compound  space group  case  experimental value  functional  calculated band gap [eV]
Co$_2$FeSi  Pm$\bar{3}$m  -  -  r2SCAN  0.00
O$_2$Sb  C2/c  cell parameters taken from BiO$_2$  unstrained O2Sb (Pna21): band gap = 3.26 eV (powder, UV-vis absorption at room temperature)  AM05  1.63
MnRu$_3$  Pmmn  -1.2% equibiaxial strain in (001)  -  r2SCAN  0.00
Ag$_2$SSnTe$_3$Zn  Cm  +2% equibiaxial strain in (001)  -  PBE0  1.04
SrCaN4  C2  at 4 GPa  -  M11-L  0.00
LiY2Cu2  P4/mbm  at 8 GPa  -  r2SCAN  0.00
In2Ga2AlSb5  C2221  +1% biaxial strain in the (001) plane, other dimensions held  -  HSE06  0.56
ordered Ge$_{1.5}$Si$_{1.5}$C  Pmm2  -3.6% uniaxial strain parallel to [001]  -  TASK  0.29